Calculated properties

Crystal & Space group & System & Method & Remark & Highest-frequency Γ mode without LO–TO splitting [cm-1] & lab value \\
\hline
LiPtAl2 & Fm-3m & - & DFT-PBEsol & without LO-TO splitting & 431 & - \\
CoSi2 & I4/mcm & 6 GPa & DFT-HSE06 & without LO-TO splitting & 468 & - \\
SrCaNCl & P-3m1 & - & DFT (LDA) & without LO-TO splitting & 507 & - \\
HfZr2Ni & P4/mmm & - & HISS & without LO-TO splitting & 181 & - \\
δ′-Ti2N & - & -3% (100) biaxial strain & DFT (LDA) & without LO-TO splitting & 751 & - \\
Zn2SnS4 & I-4 & in the unit cell of Zn2SnSe4 & DFT-PBEsol & without LO-TO splitting & 315 & - \\
HfCoZn & Cmcm & - & DFT-HSE06 & without LO-TO splitting & 263 & - \\
NbTa2W3 & Amm2 & - & PET-MAD-S 1.6 (machine-learned potential) & without LO-TO splitting & 198 & - \\
Y6Zn4InGa & C2/m & - & DFT-PBEsol & without LO-TO splitting & 180 & - \\
MoAs2 & C2/m & - & DFT-PBEsol & without LO-TO splitting & 307 & - \\
coloradoite (HgTe) & - & -3% (001) biaxial strain & BEEF-vdW & without LO-TO splitting & 99 & HgTe (zinc blende, F-43m): highest zone-centre phonon 116 cm⁻¹ (film, 1.5 K, resonant Raman scattering) \\
D022 VNi3 & I4/mmm & +1.6% uniaxial strain along [001], other dimensions held & CHGNet 0.3.0 (machine-learned potential) & without LO-TO splitting & 186 & - \\
L12 NbRh3 & - & -3% (111) biaxial strain & DFT-r2SCAN & without LO-TO splitting & 272 & - \\
PbCdSn2Sb4 & I-4 & -0.8% (001) biaxial strain & DFT-r2SCAN & without LO-TO splitting & 169 & - \\
AuCuIn4 & P4/mmm & +1% (110) biaxial strain & DFT-PBEsol & without LO-TO splitting & 165 & - \\
MgZn7S5Se3 & P3m1 & - & PET-OMat-S+D3(BJ) (machine-learned potential) & without LO-TO splitting & 395 & - \\
Zn4AlGa3O10 & Fmm2 & - & DFT-PBEsol & without LO-TO splitting & 763 & - \\
Ti3Pt3Pb2Si & P3m1 & - & DFT-PBEsol & without LO-TO splitting & 324 & - \\
WMoTaC3 & P-6 & in the unit cell of WMoCrC3 & PET-OMat-S (machine-learned potential) & without LO-TO splitting & 727 & - \\
K3MgCuBiO6 & C2 & - & DFT-r2SCAN & without LO-TO splitting & 550 & - \\
Cd3InAlS6 & R3m & - & r²SCAN+D3(BJ) & without LO-TO splitting & 385 & - \\
Sc2Ni2Ge & Immm & +3% biaxial strain in the (010) plane, other dimensions held & PET-OMAD-S (machine-learned potential) & without LO-TO splitting & 247 & - \\
Ga5N2Sb3 & Imm2 & - & DFT-r2SCAN & without LO-TO splitting & 616 & - \\
Li2Al2SeS3 & C2 & - & MACE-MPA-0 (machine-learned potential) & without LO-TO splitting & 413 & - \\